crystal & system & theory & cell volume per atom [A^3/atom] & expt. \\
\hline
cinnabar HgTe & (11-20)-plane biaxial strain: -1% & hybrid DFT (HSE06) & 32.6 & unstrained HgTe (F-43m): volume 33.50 Å³/atom (diffraction) \\